First-principles data

Q: What does PET-MAD-S 1.6 (machine-learned potential) give for aphthitalite (K1.5Na0.5SO4) (pressure: 2.5 GPa)?
A: The cell volume per atom is 13.6 Å³ per atom.
When K1.5Na0.5SO4 (P-3m1) at ambient pressure is measured, the volume is 14.59 Å³/atom (diffraction).

Q: What does LAK give for Sc2GaY2N5 in I4/mmm, No. 139 (+0.5% axial strain in the [100] direction)?
A: The cell volume per atom is 12.9 Å³ per atom.